First-principles data

compound & symmetry & method & volume [Å³/atom] & observed \\
\hline
B20 BeAu & - & r²SCAN & 12.9 & volume 12.71 Å³/atom (diffraction) \\
Zn$_{3}$MgSe$_{4}$ & I$\bar{4}$2m & HSE06 & 23.9 & - \\
Se & R-3 & r2SCAN+rVV10 & 27.2 & volume 27.51 Å³/atom (diffraction) \\
LiSbTeO$_{6}$ & R3 & r²SCAN & 11.0 & - \\
Cd$_{2}$Ge$_{2}$As$_{3}$P & C2 & r²SCAN & 24.5 & - \\
Mn$_{2}$PrSi$_{2}$C & P4/mmm & r²SCAN & 14.7 & - \\
ReMnSr$_{2}$O$_{6}$ & C2/m & r2SCAN+U & 12.8 & - \\
Ta$_{2}$La$_{2}$SrN$_{6}$ & I4/mmm & r²SCAN & 15.4 & - \\
LiCs$_{2}$Sb & Cmcm & r2SCAN+rVV10 & 42.6 & - \\
NiTaH$_{3}$ & Cmcm & r²SCAN & 7.1 & - \\
In$_{4}$Tm$_{3}$Li & Im$\bar{3}$m & r²SCAN & 24.4 & - \\
Li2CaSiO4 & I-42m & r2SCAN+rVV10 & 10.1 & volume 10.33 Å³/atom (diffraction) \\